First-principles data

compound; symmetry; case; observed; functional; remark; result
hexagonal rhenium diboride; No. 194; -; volume 9.08 Å³/atom (diffraction); PBE0; -; cell volume per atom 9.0 Å^3/atom
body-centered cubic elemental rubidium; -; -; volume 87.10 Å³/atom (5 K, diffraction); r2SCAN; -; cell volume per atom 94.8 Å^3/atom
LiLuF4; I41/a; -; -; vdW-DF2; -; "shear modulus of a randomly oriented polycrystal 34.7 GPa; Young's modulus (isotropic average) 91.5 GPa; effective isotropic Poisson ratio 0.317; c11 126 GPa; c12 53.2 GPa; c13 60.1 GPa"
marcasite-type ruthenium diantimonide; No. 58; -; -; r2SCAN; -; E_coh 4.06 eV atom⁻¹
columbite nickel(II) niobate; -; -; volume 11.16 Å³/atom (diffraction); AM05; -; cell volume per atom 10.9 Å^3/atom
hexagonal PrNi5 intermetallic; No. 191; -; -; optB86b-vdW; 4f moments left out; net spin moment 0.23 μB per atom
Mn3O4; I41/amd; on the r2SCAN+U structure; -; r2SCANh; -; computed smallest direct band-gap energy E_g,dir 2.20 eV
stibnite-type bismuth sulphide; -; cell and ions relaxed in r2SCAN+rVV10; -; r2SCAN+rVV10 with independent particles and G0W0's gap; at long wavelengths; "refractive index n 3.42; birefringence Δn 0.284"
fluorite cadmium difluoride; -; -; longitudinal speed of sound 4.829 km/s (fluorite, 295 K, Hill average of single-crystal constants, ultrasonic pulse), transverse speed of sound 2.274 km/s (fluorite, 295 K, Hill average of single-crystal constants, ultrasonic pulse), Debye temperature 328.5 K (fluorite, calorimetric); PBE+D3; -; "longitudinal sound speed c_l 4.71 km s⁻¹; transverse elastic wave velocity 2.16 km s⁻¹; T_Debye 297 K"
tetragonal TlSe; I4/mcm; -; a = 8.03, c = 7.014 Å; BEEF-vdW; -; "a-axis length 8.336 angstrom; lattice parameter c 7.242 angstrom"
orthorhombic YGa intermetallic; No. 63; -; formation enthalpy -140 kJ/mol (powder, high-temperature direct synthesis calorimetry); SCAN; -; enthalpy of formation -0.78 eV atom⁻¹
Li; Im-3m; -; C44 10.8 GPa (bcc, 78 K); r2SCAN+rVV10; -; "c33 14.4 GPa; c44 11.1 GPa; c66 11.1 GPa"
rutile-type iron difluoride; -; -; C11 126.5 GPa (1.5 K), C12 98.7 GPa (at 1.5 K), C13 93.04 GPa (1.5 K); PBE+D3; D3 may have made this false; "shear modulus of a randomly oriented polycrystal 32.0 GPa; Young's modulus (isotropic average) 86.7 GPa; effective isotropic Poisson ratio 0.356; c11 116 GPa; c12 90.1 GPa; c13 84.6 GPa"
rhombohedral thallium arsenic selenide (Tl3AsSe3); No. 160; -; band gap 1.3 eV; AM05; -; computed bandgap 0.58 eV
kamiokite (Mo3Fe2O8); -; -; ordered moment 4.61 μB (hexagonal polar, for Fe, 1.7 K, neutron powder diffraction); optB88-vdW; -; "site-resolved spin magnetic moment of Fe 3.29 μB; site-resolved spin magnetic moment of Mo 0.06 μB"
α-pentatantalum trisilicide; No. 140; -; formation enthalpy -76 kcal/mol, or -0.412 eV/atom (298 K); BLYP; -; enthalpy of formation -0.40 eV atom⁻¹
hexagonal rhenium carbide Re2C; No. 194; -; a = 2.842, c = 9.858 Å (powder XRD); HSEsol; -; "a-axis length 2.821 angstrom; lattice parameter c 9.749 angstrom"
orthorhombic tetraindium tritelluride (In4Te3); No. 58; cell and ions relaxed in r2SCAN+rVV10; band gap 0.46 eV; r2SCANh; -; computed smallest direct band-gap energy E_g,dir 0.65 eV
cubic elpasolite MnKCs2F6; -; -; -; r2SCAN+D4; -; cell volume per atom 18.3 Å^3/atom
perovskite potassium trifluoronickelate; No. 221; -; a = 4.013 Å (perovskite, cubic or pseudocubic cell); r2SCAN+D3; -; a-axis length 3.982 angstrom
orthorhombic osmium diboride; -; -; a = 2.873 Å (powder XRD, on the paper's own axes); RPBE; -; "a-axis length 2.899 angstrom; b-axis length 4.716 angstrom; lattice parameter c 4.105 angstrom"
CsCu2I3; Cmcm; -; -; AM05; -; enthalpy of formation -0.59 eV atom⁻¹
L12 trinickel aluminide; -; -; -; PBE0; -; cell volume per atom 11.1 Å^3/atom
bowieite (dirhodium trisulfide); -; -; a = 8.462, b = 5.985, c = 6.138 Å (diffraction, on the paper's own axes); PBE+D3; -; "a-axis length 8.445 angstrom; b-axis length 5.980 angstrom; lattice parameter c 6.118 angstrom"
tetragonal dimanganese boride; No. 140; -; volume 9.29 Å³/atom (diffraction); RPBE; -; cell volume per atom 9.1 Å^3/atom
EuIG (EuIG); -; -; volume 12.20 Å³/atom (diffraction); r2SCAN+D3; -; cell volume per atom 12.1 Å^3/atom
CdI2-type zirconium(IV) selenide; -; -; -; RPBE; it relaxed far from the starting structure; cell volume per atom 34.9 Å^3/atom
double perovskite tricalcium tungstate; -; -; formation enthalpy -2930 kJ/mol, or -3.04 eV/atom (298 K, thermochemical tables); LDA; -; enthalpy of formation -3.18 eV atom⁻¹
alpha-Zn3P2; P42/nmc; -; volume 18.59 Å³/atom (diffraction); MACE-MPA-0 (a learned potential that was trained on PBE), at its own relaxed structure and not DFT's; -; cell volume per atom 19.0 Å^3/atom
B2 CoTi; No. 221; -; -; r2SCANh; -; cell volume per atom 13.6 Å^3/atom
wurtzite zinc monosulfide; No. 186; -; band gap 3.91 eV (2H, 2 K, gap at Gamma); r2SCAN0; -; computed bandgap 4.45 eV
monoclinic potassium triborate (KB3O5); No. 14; -; -; rev-vdW-DF2; -; computed bandgap 5.14 eV